At the HISS level, the (010) face of cesium ruthenium oxide Cs₄RuO₄ (C2/m, monoclinic) (13.2 Å film) shows a conduction band minimum below the vacuum level of 2.01 eV.
At the r2SCAN meta-GGA level, Ta substituting for Hf in HfPt3Pd4 (C2/m) (1 in 4) shows a density of states within about 0.4 eV of the Fermi energy of 0.758 states/eV per atom.
According to HSE06 hybrid DFT, LiZn2GaS4 (I-42m) has a calculated largest eigenvalue gap in the neighborhood of the Fermi level of 3.739 eV and a calculated highest occupied to lowest unoccupied eigenvalue gap of 3.739 eV.
According to r2SCAN meta-GGA, the indium silver telluride InAg₈Te₆ (P1, triclinic) (far pair) has a density of states within about 0.4 eV of the Fermi energy of 0.342 states/eV per atom.
According to WC, H₄Pb₂CuO₄Cl₂ (P4mm, tetragonal) has a calculated highest occupied to lowest unoccupied eigenvalue gap of 0.164 eV.
At the HSE12s level, the (100) surface of Ba6CaMg (I4/mmm) (9.5 Å film) shows a density of states within about 0.2 eV of the Fermi energy of 1.425 states/eV per atom.
According to GGA-PBEsol, the beryllium zinc telluride BeZnTe₂ (Pmc2₁, orthorhombic) has a volume per atom of 24.9 Å³ per atom.
At the HSE06 hybrid DFT level, BaMg (P4/mmm) shows a calculated energy band gap of 0.00 eV.
According to HISS, the (111) face of titanium gallium carbide Ti₆Ga₂C (Fm3̄m, cubic) (4.7 Å film) (remark: doubtful) has an E_vac − EF of 4.03 eV.
At the HSE06 hybrid DFT level, a silver-on-magnesium substitution (Ag_Mg) (next to 1 S and 3 Se) in Mg₂Cd₃S₂Se₃ (Cm, monoclinic) (1 in 6) shows a calculated largest eigenvalue gap in the neighborhood of the Fermi level of 1.952 eV and a calculated highest occupied to lowest unoccupied eigenvalue gap of 0.000 eV.
At the r2SCAN meta-GGA level, the neutral rubidium vacancy (V_Rb) in rubidium potassium gold antimonide RbKAuSb (P2₁/m, monoclinic) (32-atom cell) shows a total spin magnetic moment of the cell of 1 Bohr magnetons.
According to GGA-PBEsol, a neutral palladium antisite on the zinc site (Pd_Zn) (next to 2 Fe, 8 Pd and 2 Zn) in FePd₆Zn₅ intermetallic (C2/m, monoclinic) (24-atom cell, from the pure elements) has a formation energy of 0.49 eV.
At the r2SCAN meta-GGA level, the (110) surface of Ag5Ga4 (I4/mmm) (14.0 Å film) (remark: doubtful: the cells may differ in a second way, such as a distortion that only some of them made, so their differences needn't come from the stated change) shows an E_vac − EF of 4.36 eV.
According to GGA-PBEsol, the (100) face of calcium cobalt arsenide CaCo₄As₂ (P4₂/mnm, tetragonal) (14.4 Å film) has a magnetic moment of 0.28 μB/atom.
At the HSE06 hybrid DFT level, the (100) face of LiCdPSe₄ (I4̄, tetragonal) (6.2 Å film) shows a mean NN distance of 2.287 Å, a film thickness t from the outermost nuclear positions of 5.841 Å and a shortest interatomic distance of 2.129 Å.
At the revTPSS level, Pb substituting for Ag in AgH3NBr (P21/m) (1 in 8) (remark: doubtful: it includes the strain energy of another functional's geometry) shows an energy of substitution of 0.28 eV.
According to HSEsol, a slab cut parallel to the (101̄0) plane of cesium bromide CsBr (about 13 Å thick, with Rb for the outermost Cs) has a calculated energy band gap of 4.98 eV.
According to TASK, a neutral Pb interstitial in Ba3Ti2PbO9 (Amm2) (30-atom cell) (remark: doubtful: the moment doesn't fit the electron count, so bands are partly filled on this k-mesh) has a total spin magnetic moment of the cell of 0.888 Bohr magnetons and a maximum local spin moment of 0.328 Bohr magnetons.
According to GGA-PBEsol, a magnesium-on-titanium substitution (Mg_Ti) in ramsdellite TiO₂ (1 in 8) has an energy of substitution of 6.09 eV.
At the HSE06+D3 level, a sheet of W2S3Te (P2/m) (2 layers) shows an ionisation energy of 6.09 eV.
According to vdW-DF-cx, hexagonal HfB₂ has a density of states within about 0.2 eV of the Fermi energy of 0.104 states/eV per atom.
According to BLYP, an antimony-on-molybdenum substitution (Sb_Mo) (site 3 of 4) in titanium molybdenum nitride TiMo₇N₈ (P6̄m2, hexagonal) (14.3% Sb) has a density of states within about 0.4 eV of the Fermi energy of 0.359 states/eV per atom.
According to HSE06 hybrid DFT, a neutral Nb-on-Cr antisite in a sheet of NbCr2Se6 (27-atom cell) has a maximum local spin moment of 2.904 Bohr magnetons.
At the HSE03 level, Ba2CoWO6 (Fm-3m) shows a calculated energy band gap of 0.00 eV. Experimentally, it has an optical gap of 2.32 eV (powder, surface photovoltage at room temperature).
According to SOGGA, ScAu₂AgGa₂ intermetallic (P3̄m1, trigonal) (remark: doubtful: it includes the strain energy of another functional's geometry) has a formation energy of -0.48 eV/atom.
At the HSE06 hybrid DFT level, a slab cut parallel to the (100) plane of BaPdInSn₂ intermetallic (about 10 Å thick (on the ordered crystal's own axes), with Al for the outermost In) shows a calculated energy band gap of 0.00 eV.
According to HSE06 hybrid DFT, Cd substituting for Hg in RhHg2 (P4/mmm) (1 in 16) has an energy of substitution of -0.23 eV.
According to r²SCAN+rVV10, a neutral Te-on-W antisite (site 1 of 4) in TaW4S9Te (R3m) (45-atom cell, from the pure elements) has a formation energy of 5.93 eV.
According to r²SCAN+D3(BJ), a zirconium-on-tantalum substitution (Zr_Ta) in 2H-TaSe₂ (4.17% Zr) has an a-axis length of 3.459 Å, a lattice parameter c of 12.97 Å, an average distance from the dopant site to its 6 nearest neighbors of 2.672 Å and a lattice volume change on a per-atom basis of 0.646 %.
At the MACE-MPA-0 (machine-learned potential) level, BaInTeO₆ (P312, trigonal) shows a lowest optical phonon frequency at Γ (imaginary shown as negative) of 58.68 cm⁻¹.
According to DFT-LDA, SrSeO₄ (P2₁/c, monoclinic) has a calculated largest eigenvalue gap in the neighborhood of the Fermi level of 3.914 eV and a calculated highest occupied to lowest unoccupied eigenvalue gap of 3.914 eV.
At the PBEsol+DMFT level, a palladium-on-iridium substitution (Pd_Ir) in IrRhZnGa intermetallic (F4̄3m, cubic) (25% Pd) shows a maximum dynamically screened moment of a d shell in the paramagnetic state of 0.044 Bohr magnetons and a largest instantaneous d-shell moment m_inst of 1.116 Bohr magnetons.